Computed values

With r²SCAN, we obtain for hexagonal B1 Pt2 (P63/mmc, No. 194) an electronic DOS in a window of about ±0.2 eV centered on the Fermi energy of 0.537 states/eV per atom. With PBEsol, we obtain for a (10-10) surface slab of B6 Nb2 Y1 (film thickness ca. 14 Å, Miller–Bravais indices {11-20} in the hexagonal parent, V substitution at the outermost Nb positions) an electronic DOS in a window of about ±0.2 eV centered on the Fermi energy of 0.298 states/eV per atom. Calculations on a tetragonal Al3 Pd1 Sr1(100) slab (I4mm, No. 107) (film thickness 6.5 Å) with r²SCAN+rVV10 (remark: doubtful) yield an electronic DOS in a window of about ±0.2 eV centered on the Fermi energy of 0.458 states/eV per atom. With r²SCAN, we obtain for the (110) surface of Ba2Sr8Mg (C2/m) (12.1 Å film) an electronic DOS in a window of about ±0.2 eV centered on the Fermi energy of 1.468 states/eV per atom. Calculations on a hexagonal Cr1 Rh2(10-10) slab (P63/mmc, No. 194) (film thickness 4.6 Å) with PBEsol (remark: doubtful) yield an electronic DOS in a window of about ±0.2 eV centered on the Fermi energy of 1.284 states/eV per atom, a spin polarization ratio near the Fermi energy of 8.01 % and a highest spin magnetic moment among all atomic sites of 1.562 μB. Calculations on the (110) surface of TiNb2V (F-43m) (4.5 Å film) with PBEsol yield an electronic DOS in a window of about ±0.2 eV centered on the Fermi energy of 1.498 states/eV per atom and a highest spin magnetic moment among all atomic sites of 0.000 μB. Calculations on an orthorhombic Ru6 Ti5 W1(001) slab (Immm, No. 71) (film thickness 6.5 Å) with LDA (remark: doubtful) yield an electronic DOS in a window of about ±0.2 eV centered on the Fermi energy of 0.794 states/eV per atom. With HSE06, we obtain for a rhombohedral Al1 N1 Zr2(11-20) slab (R-3m, No. 166) (film thickness 8.0 Å) an electronic DOS in a window of about ±0.2 eV centered on the Fermi energy of 0.429 states/eV per atom. With PBEsol, we obtain for the (110) surface of Ag5Ga4 (I4/mmm) (14.0 Å film) (remark: doubtful) an electronic DOS in a window of about ±0.2 eV centered on the Fermi energy of 0.301 states/eV per atom. Calculations on a hexagonal Cu2 In3 Mg3 Rh1(10-10) slab (P-62m, No. 189) (film thickness 19.7 Å) with HISS yield an electronic DOS in a window of about ±0.2 eV centered on the Fermi energy of 0.327 states/eV per atom. Measurements on Fe2AlB2 (Cmmm) find an ordered moment of 1.3 μB (for Fe, 8 K, neutron powder diffraction). Calculations on Fe2AlB2 (P4/mbm) with HSE06 yield an electronic DOS in a window of about ±0.2 eV centered on the Fermi energy of 0.112 states/eV per atom, a spin polarization ratio near the Fermi energy of 15.87 % and a highest spin magnetic moment among all atomic sites of 1.746 μB. Calculations on a tetragonal F6 Hg1 Na1 Rb2(100) slab (I4/m, No. 87) (film thickness 12.3 Å) with PBEsol yield an electronic DOS in a window of about ±0.2 eV centered on the Fermi energy of 0.886 states/eV per atom.